First-principles data

Task: estimate the PBEsol result for Ca2BiTaO6 (space group Fm-3m, no. 225) (remark: without LO-TO splitting).
Answer: highest zone-center phonon 855 cm⁻¹

Task: estimate the HSE06+D3(BJ) result for Ta2Se (space group P4/nmm, no. 129) ((001) in-plane biaxial strain of -2%).
Answer: density of states within about 0.2 eV of the Fermi level 0.384 states/eV per atom and mean in-plane stress, positive in tension -9.507 GPa

Task: estimate the HSE06+D3(BJ) result for SnS2O6 (space group P-3m1, no. 164).
Answer: onset of strong absorption (10 per μm) 4.615 eV, reflectance at 589 nm 7.728 %, refractive index at 589 nm 1.770, extinction coefficient at 589 nm 0.000, refractive index at 193 nm 1.572 and extinction coefficient at 193 nm 0.168

Task: estimate the r2SCAN result for low-temperature monoclinic BaBiO3 (space group P21/c) (+3.6% shear strain between [010] and [100]).
Answer: theoretical smallest direct gap 1.075 eV

Task: estimate the WC result for Na2ZnSnSe4 (space group I-42m, no. 121) (at a pressure of 2 GPa).
Answer: hole mass (harmonic mean over directions) 0.541 m_e

Q: What does r2SCAN give for hexagonal dieuropium trioxide?
A: The largest spin moment on one atom is 5.904 μB.

Task: estimate the BEEF-vdW result for ordered Hf0.5Ti0.5S2 (space group C2/m, no. 12).
Answer: volume 22.6 Å³ per atom

Q: What does PET-MAD-S 1.6 (machine-learned potential) give for TaVW2 (space group Fm-3m, no. 225) (remark: without LO-TO splitting)?
A: The highest zone-center phonon is 222 cm⁻¹.

Task: estimate the MACE-MPA-0 (machine-learned potential) result for IrCo5Ag2 (space group Amm2, no. 38).
Answer: volume 13.3 Å³ per atom

Q: What does PBEsol give for B19 TiAu (at a pressure of 5 GPa) (remark: doubtful)?
A: The magnetic moment is 0.25 μB per atom.

Task: estimate the HSE06 result for Mg2Zn3S2Se3 (space group Imm2, no. 44) ((010) biaxial strain, ε∥ = +2%, ε⊥ = 0).
Answer: theoretical smallest direct gap 2.744 eV, hole mass (harmonic mean over directions) 0.497 m_e, energy relative to the unstrained cell 7.851 meV/atom and mean in-plane stress, positive in tension 2.624 GPa

Task: estimate the r2SCAN result for CoNi3Si4 (space group Pmc21, no. 26) ((001) biaxial strain, ε∥ = -4.5%, ε⊥ = 0).
Answer: density of states within about 0.4 eV of the Fermi level 0.243 states/eV per atom, energy relative to the unstrained cell 69.21 meV/atom and mean in-plane stress, positive in tension -23.32 GPa

Q: What does r2SCAN give for ZrTa4Mo (space group Amm2, no. 38)?
A: The volume is 18.3 Å³ per atom.

Task: estimate the r2SCAN result for ordered Sn0.5Ge0.5Pb2 (space group P-3m1, no. 164) (at a pressure of 2 GPa).
Answer: density of states within about 0.4 eV of the Fermi level 0.234 states/eV per atom

Q: What does HSE06 give for Ba2Sr2Se3Te (space group Pmmm, no. 47)?
A: The volume is 35.6 Å³ per atom.

Q: What does PBEsol give for MgZrPd2 (space group Cmmm, no. 65)?
A: The volume is 16.9 Å³ per atom.

Q: What does GFN1-xTB (tight binding) give for SbGa3P2As2 (space group Cm, no. 8)?
A: The volume is 22.0 Å³ per atom.

Task: estimate the PBEsol result for TiFe2Cd (space group P4/mmm, no. 123) (remark: doubtful).
Answer: bulk modulus 162 GPa

Q: What does TM give for BeCaO2 (space group I-42d, no. 122)?
A: The volume is 10.1 Å³ per atom.

Q: What does rev-vdW-DF2 give for HfZr2S3Se3 (space group Cm) (+1.6% biaxial strain in the (001) plane, other dimensions held)?
A: The hole mass (harmonic mean over directions) is 0.689 m_e, the energy relative to the unstrained cell is 5.224 meV/atom and the mean in-plane stress, positive in tension is 2.243 GPa.

Task: estimate the r2SCAN result for MgScIr4 (space group F-43m, no. 216) (in the unit cell of MgYIr4).
Answer: bulk modulus 187 GPa

Task: estimate the rev-vdW-DF2 result for H2Mg2O3 (space group P-3m1, no. 164).
Answer: shear modulus (Hill average) 38.72 GPa, Young's modulus (Hill average) 96.77 GPa, elastic constant C11 207.0 GPa, elastic constant C12 58.91 GPa and elastic constant C13 8.30 GPa

Q: What does PBEsol give for Li2Ba2PBi (space group P-6m2, no. 187)?
A: The hole mass (harmonic mean over directions) is 0.242 m_e, the shear modulus (Hill average) is 25.11 GPa, the Young's modulus (Hill average) is 60.87 GPa, the elastic constant C11 is 72.82 GPa and the elastic constant C12 is 19.22 GPa.

Task: estimate the CHGNet 0.3.0 (machine-learned potential) result for Ruddlesden-Popper distrontium stannate (space group I4/mmm, no. 139) (at a pressure of 3 GPa).
Answer: volume 15.0 Å³ per atom

Q: What does r2SCAN give for KCaHgSb (space group P-43m)?
A: The formation energy is -0.76 eV per atom.

Q: What does GFN1-xTB (tight binding) give for GaP (gallium monophosphide) (space group R-3m, no. 166)?
A: The volume is 23.6 Å³ per atom.
In the lab, GaP (F-43m) shows a volume of 20.24 Å³/atom (diffraction).

Task: estimate the HISS result for MnNbSe3 (space group P21/m, no. 11) (in the unit cell of MnVSe3).
Answer: largest spin moment on one atom 4.123 μB

Q: What does r2SCAN give for Al5N4As (space group R-3m)?
A: The theoretical band gap is 0.00 eV.

Q: What does PET-OMat-S (machine-learned potential) give for MnB4 (manganese tetraboride) (space group Immm, no. 71) ((001) in-plane biaxial strain of +1%)?
A: The volume is 7.4 Å³ per atom.
Experiment gives unstrained MnB4 (C2/m) a volume of 7.33 Å³/atom (diffraction).

Q: What does HSE06 give for a sheet of ordered MoS1.5Te0.5?
A: The theoretical smallest direct gap is 2.027 eV.

Q: What does r2SCAN give for Zr5Cu3 (space group P4/mmm, no. 123) ((001) biaxial strain, ε∥ = +1.5%, ε⊥ = 0)?
A: The reflectance at 589 nm is 56.09 %, the refractive index at 589 nm is 3.114, the extinction coefficient at 589 nm is 3.383, the refractive index at 193 nm is 1.238 and the extinction coefficient at 193 nm is 1.916.

Q: What does HISS give for C14H8Se2 (space group Pbca, no. 61)?
A: The theoretical smallest direct gap is 3.625 eV and the hole mass (harmonic mean over directions) is 1.609 m_e.